Computed values

[r2SCAN+rVV10] half-Heusler SnCuMg: net magnetic moment μ = 0.00 μ_B/atom
[r2SCAN+rVV10] AuTmTe2 (#164): formation energy per atom = -0.88 eV/atom
[DFT-r2SCAN] Sc2NaO3 (#164): density ρ = 3.90 g/cm^3, ΔE vs. competing phases = 120 meV/atom, E_coh = 6.04 eV/atom, N(EF) = 0.24 per eV per atom
[HSEsol] Ti2Ca3O7 (#36): optical dielectric constant = 4.46, frequency of the lowest Γ-point optical mode = 115 cm-1, max. Gamma-point phonon frequency (incl. LO/TO splitting) = 841 cm-1, average frequency ω_avg of the polar lattice vibrations = 159 cm-1
[r2SCAN, from the optical spectrum] IrTe2 (#10), wavelength: 1550, thickness: 10: Drude plasma frequency = 1.89 eV [expt.: IrTe2 (P-3m1): plasma energy = 4.84 eV (roughly, in the basal plane, at 300 K, by optical reflectance, on a single crystal)]
[DFT-r2SCAN] L10 GaMn (#123): formation energy per atom = -0.24 eV/atom
[DFT-HSE06] TaNaO2 (#194): calculated minimum direct band gap = 2.38 eV, calculated band gap including spin-orbit coupling = 2.29 eV
[r2SCAN+rVV10] B3ON2F (Cm): formation energy per atom = -1.94 eV/atom
[r2SCAN with independent particles and HSE06's gap, where absorption reaches 1 per μm] Mg3As2I12 (#147) (remark: by direct transitions alone, 0.09 eV above the indirect gap): photon energy at α = 1 × 10⁴ cm⁻¹ = 3.32 eV
[DFT-r2SCAN] La5Sr4C18 (#123): ρλ product = 23.1 10⁻¹⁶ Ω m², ρ × λ (best axis) = 14.9 10⁻¹⁶ Ω m², product of bulk resistivity and mean free path along the least favourable axis = 32.0 10⁻¹⁶ Ω m², spin polarization of the current (negative for minority spin) = 0.00 %
[DFT-HSE06] CeSr2O4 (#62): calculated minimum direct band gap = 3.48 eV
[BEEF-vdW] BiGa2Sb2 (#36): density ρ = 5.89 g/cm^3, ΔE vs. competing phases = 38 meV/atom
[AMSET (on r2SCAN's bands)] Pb2TeI2 (#166), wavelength: 630, thickness: 500, diameter: 5, bias: 0, gap: HSE06, bands: semilocal: μe in the photodiode = 71.8 cm²/Vs, μh (photodiode) = 36.4 cm²/Vs
[DFT-HSE06] BiDyNdO4Br (#99) (remark: 4f levels left out): calculated minimum direct band gap = 3.43 eV
[DFT-HSE06] In4GaP5 (I-4m2): mean atomic volume = 24.6 Å³ per atom
[r2SCAN+U] Mo2LaRb3O8 (#4): calculated Eg = 1.55 eV
[DFT-HSE06] ScHO (#166): mean atomic volume = 10.0 Å³ per atom
[r2SCAN+rVV10] Ba2RuC18H18Cl6 (#147): formation energy per atom = -0.50 eV/atom
[optB86b-vdW] WNb2O6 (#136): net magnetic moment μ = 0.00 μ_B/atom
[DFT-r2SCAN] Al3Ga2LiO8(100) slab (#212): E_surf = 1.73 J m⁻²
[DFT-HSE06] Cu2SrO4 (#65): calculated minimum direct band gap = 2.93 eV, density ρ = 4.70 g/cm^3, ΔE vs. competing phases = 5 meV/atom
[DFT-r2SCAN] Zr2Sc3N5 (#12): formation energy per atom = -2.13 eV/atom
[DFT-r2SCAN] AlCoVB6 (#55): maximum on-site magnetic moment = 1.08 μ_B, spontaneous magnetization = 0.00 T, magnitude of the spin polarization at the Fermi level = 0.00 %, min(E_non-FM) − EFM = -14 meV per magnetic atom
[G0W0@r2SCAN (with r2SCAN's spin-orbit coupling added)] ZnCd3S4 (#121): calculated direct QP gap (G₀W₀+SOC) = 2.55 eV, calculated energy of the minimum direct gap above Eg in G₀W₀ with SO coupling = 0.00 eV